formula, space group, system, functional, remark, volume [Å³/atom], experiment
Pd₂HgAg, No. 12, -, MACE-MPA-0 (machine-learned potential), -, 17.3, -
hcp Sc, P63/mmc, at 1.5 GPa, PET-OMat-S (machine-learned potential), -, 24.0, Sc (P63/mmc) at ambient pressure: volume 25.00 Å³/atom (diffraction)
HfPtSe4, C2/m, +1% biaxial strain in the (100) plane, rev-vdW-DF2, -, 23.7, -
MgZnSe₂, No. 156, -, optB88-vdW, -, 25.1, -
Sr₂HfRuO₆, No. 12, -, GGA-PBE, -, 13.2, -
K2ScCuI6, Fm-3m, -, PET-OMat-S (machine-learned potential), -, 38.6, -
WC-type NbN, -, -, r²SCAN, -, 10.9, volume 10.44 Å³/atom (diffraction)
NiAs-type PtSn, -, uniaxial [112̄0] strain of -1%, PET-OMat-S (machine-learned potential), -, 20.7, unstrained PtSn (P63/mmc): volume 19.81 Å³/atom (diffraction)
Y₃Au₄, No. 148, -, GGA-PBEsol, -, 21.7, -
Ta₃Nb₅N₈, No. 156, biaxially strained by +3% in the (0001) plane, GGA-PBEsol, -, 11.2, -
In₂GaSb₂P, No. 8, -, PET-MAD-S 1.6 (machine-learned potential), -, 29.5, -
In2PSb, R3m, at 8 GPa, r²SCAN+D3(BJ), -, 26.7, -
Ta₃Nb₂Ru₅, No. 123, biaxially strained by -3% in the (110) plane, PET-MAD-S 1.6 (machine-learned potential), doubtful: it relaxed to a cell whose proportions differ from the given one's by over 8%, 15.4, -
SrPbRu₂O₆, No. 31, -, r²SCAN, -, 12.3, -
ZrMo2O8, C2/c, -2% uniaxial strain along [100], SevenNet-0 (machine-learned potential), -, 13.8, unstrained ZrMo2O8 (C2/c): volume 13.00 Å³/atom (diffraction)
anatase-type SnO₂, -, -, SevenNet-0 (machine-learned potential), -, 14.2, SnO2 (P42/mnm): volume 11.91 Å³/atom (diffraction)
SrFe₂HfO₆, No. 146, biaxially strained by +2% in the (0001) plane, r²SCAN, -, 12.0, -
Ge₄SSe₃, No. 6, -, rev-vdW-DF2, -, 23.0, -
InAl3N4, P3m1, -1.5% biaxial strain in the (0001) plane, GGA-PBEsol, -, 11.4, -
Mo2N, I41/amd, -, DFT-LDA, -, 11.6, volume 11.76 Å³/atom (diffraction)
PbSnSSe, No. 123, -, GGA-PBE, -, 27.5, -
Cs₂GeSnBr₂Cl₄, No. 139, -, rev-vdW-DF2, -, 34.1, -
TiSi₂, No. 71, -, r²SCAN+D3(BJ), -, 13.6, TiSi2 (Fddd): volume 14.14 Å³/atom (diffraction)
Hf₃ZrO₈, No. 10, under 3 GPa, LAK, -, 12.6, -